Simulation summary

[rSCAN] Ba₂BiN₄V (P4mm), at 4 gigapascals: DOS within ~0.2 eV of EF = 0.162 states/eV per atom
[PBEsol] N₂NbO₆Sr₄Ta (Amm2) (remark: doubtful): hole effective mass (harmonic mean over directions) = 0.469 m_e
[r2SCAN] Ca₄Cu₄SSe₄Te (P-1): ρ = 4.691 g/cm³, average nearest-neighbour interatomic distance = 2.539 Å, length of lattice vector a = 5.891 Å, b = 7.240 Å, c-axis lattice parameter = 8.406 Å, mean radius of the first coordination shell around the calcium site = 3.146 Å
[CHGNet 0.3.0 (machine-learned potential)] Cr₂Fe₅Pd₃ (P2/m), +2.25% [001]/[010] shear strain: E(ε) − E(0) = 0.385 meV atom⁻¹, shear stress τ = 0.465 GPa
[HSE06] HfMnPt (I4mm): total magnetic moment per atom = 0.00 μB per atom
[r2SCAN] CoV₅ (Cmmm), (001)-plane biaxial strain: +1.5%: longest Co bond length in the first coordination shell = 2.533 Å, lattice strain perpendicular to the (001) planes = -1.868 %
[PBEsol] Ni₄SbSn (P4mm): bulk modulus = 155 GPa
[SevenNet-l3i5 (machine-learned potential)] Fe2MnPd (Fm-3m), at 5 GPa: cell volume per atom = 12.2 Å³/atom
[r²SCAN+D3(BJ)] C10H6S2 (P-1) (remark: doubtful): hole effective mass (harmonic mean over directions) = 3.318 m_e
[PBEsol] rock-salt InP (Fm-3m) (remark: without LO-TO splitting): top zone-centre optical mode = 172 cm^-1; vs experiment: InP (zinc blende (B3), F-43m): highest zone-centre phonon = 306.9 cm⁻¹ (confocal micro-Raman)
[HSE06] BAl4P4As (I-4): theoretical bandgap = 1.99 eV
[HSE06] Fe3Pd4 (C2/m): ΔEf = -0.31 eV/atom
[DSH] K₂O₄U (I4/mmm): theoretical bandgap = 6.20 eV
[N12] Ba₂In₄IrRu (Amm2): theoretical bandgap = 0.00 eV
[r2SCAN] Al₅Cu₂ (I4/mmm), (100)-plane biaxial strain: -1.5%: DOS within ~0.2 eV of EF = 0.337 states/eV per atom, E(ε) − E(0) = 3.664 meV atom⁻¹, mean biaxial stress (tension positive) = -1.929 GPa
[PBEsol] CrN₄Zr₃ (R-3m): cell volume per atom = 10.9 Å³/atom
[MACE-MPA-0+D3(BJ) (machine-learned potential)] C₂₂H₈NiO₆S₁₂ (P2₁/c), at 3 gigapascals (remark: doubtful: it relaxed to a cell whose proportions differ from the given one's by over 8%): cell volume per atom = 12.9 Å³/atom; vs experiment: C22H8NiO6S12 (P21/c) at ambient pressure: volume = 14.38 Å³/atom (290 K, diffraction)
[SOGGA] stannite Cu₂GeTe₄Zn, +2.25% [001]/[100] shear strain: E(ε) − E(0) = 1.442 meV atom⁻¹, shear stress τ = 0.765 GPa
[LDA] CrHfN₃V (P3m1): total magnetic moment per atom = 0.35 μB per atom
[HSE06] AgIrRu₄ (P3m1): ΔEf = 0.15 eV/atom
[optPBE-vdW] Br₄MnRb₂ (Fmmm), uniaxial strain ε = -2% along [001]: total magnetic moment per atom = 0.00 μB per atom
[SOGGA] Ga2Se2Te (I41md): theoretical minimum direct band gap = 1.694 eV
[PET-OMat-S (machine-learned potential)] CoMn₂Si (F-43m): ΔEf = -0.41 eV/atom
[PBEsol] Co₅Cu₃ (R-3m), (0001)-plane biaxial strain: +1.5%: DOS within ~0.2 eV of EF = 1.062 states/eV per atom, spin polarization P close to the Fermi level = -70.70 %, largest on-site spin moment = 1.724 μ_B, E(ε) − E(0) = 5.333 meV atom⁻¹, mean biaxial stress (tension positive) = 6.340 GPa
[SevenNet-0 (machine-learned potential)] Cl₆CsV (F-43m) (remark: without LO-TO splitting): top zone-centre optical mode = 329 cm^-1
[r2SCAN] TaGe2 (Pnma), +1% uniaxial strain along [100]: length of lattice vector a = 6.549 Å, b = 3.472 Å, c-axis lattice parameter = 8.928 Å, ρ = 10.67 g/cm³, average nearest-neighbour interatomic distance = 2.634 Å, min. Ta–1NN distance = 2.656 Å; vs experiment: unstrained TaGe2 (CrSi2 type, P6222): density = 11.392 g/cm³ (X-ray density)
[HSE06] Al₅AsGa₂P₆ (R3m): theoretical bandgap = 2.05 eV
[PBEsol] IrV₂ (Fd-3m): ρ = 12.62 g/cm³, average nearest-neighbour interatomic distance = 2.529 Å, length of lattice vector a = 6.765 Å, mean distance between the vanadium site and the 6 closest atoms = 2.392 Å
[LDA] Bi2Sb2STe5 (R3m), +2% uniaxial strain along [11-20]: conduction-band effective mass = 0.19 m_e
[HSE06] GeSi5 (C222): length of lattice vector a = 5.468 Å, b = 16.41 Å, c-axis lattice parameter = 5.468 Å, ρ = 2.884 g/cm³, average nearest-neighbour interatomic distance = 2.361 Å, min. Ge–1NN distance = 2.391 Å
[MS-PBEl] CaFe₄Ge₄La (P4/mmm): total magnetic moment per atom = 0.93 μB per atom
[SevenNet-0 (machine-learned potential)] Ga₄Mn (Im-3m), (110)-plane biaxial strain: +2% (remark: not the ground state): E(ε) − E(0) = 5.344 meV atom⁻¹, mean biaxial stress (tension positive) = 2.393 GPa